{"formula": "MgZnSn₂O₆", "sg": "R3, #146", "xc": "r2SCAN", "reciprocal of the direction-averaged inverse hole effective mass [mₑ]": 2.080}
{"formula": "Sr₂ScNbO₆", "sg": "P4/mmm, #123", "xc": "PBEsol", "theoretical density [g/cm3]": 5.181, "average nearest-neighbor distance [angstrom]": 2.148, "a [angstrom]": 5.701, "unit cell dimension c [angstrom]": 4.033, "average of the 6 shortest interatomic distances from the Sc site [angstrom]": 2.063}
{"formula": "CrNiSe₂", "sg": "P3̄m1, #164", "case": "under an applied pressure of 2.5 GPa", "xc": "r2SCAN", "DOS near EF (about ±0.2 eV) [states/eV per atom]": 0.334, "Fermi velocity averaged over the Fermi surface [10⁵ m/s]": 3.412, "spin polarization near the Fermi level [%]": 99.56, "largest atomic spin magnetic moment [Bohr magnetons]": 3.156}
{"formula": "PbTiO3", "sg": "I4/mcm", "expt.": "PbTiO3 (P4mm): volume = 12.67 Å³/atom (158 K, diffraction)", "xc": "PET-OMAD-S (machine-learned potential)", "cell volume per atom [Å^3/atom]": 12.0}
{"formula": "ordered Mg₀.₂₅Zn₀.₇₅O", "sg": "Cc, #9", "xc": "PBEsol", "cell volume per atom [Å^3/atom]": 11.9}
{"formula": "ordered Sc₀.₅Ga₀.₅N", "sg": "R3̄m, #166", "xc": "r2SCAN+rVV10", "elastic constant C13 [GPa]": 102.8, "elastic constant C33 [GPa]": 463.2, "elastic constant C44 [GPa]": 95.94, "Poisson's ratio from the Hill-averaged bulk and shear moduli": 0.282, "isotropic aggregate VP [km s⁻¹]": 8.204, "vt (polycrystal) [km s⁻¹]": 4.524}
{"formula": "elpasolite Cs₂LiYCl₆", "case": "+2% strain along the [110] axis, no transverse cell relaxation", "expt.": "unstrained Cs2LiYCl6 (Fm-3m): band gap = 7.5 eV (estimate from optical spectroscopy)", "xc": "HSE06", "computed band gap [eV]": 6.37}
{"formula": "TiTaNbC₃", "sg": "P3m1, #156", "xc": "LDA", "cell volume per atom [Å^3/atom]": 10.5}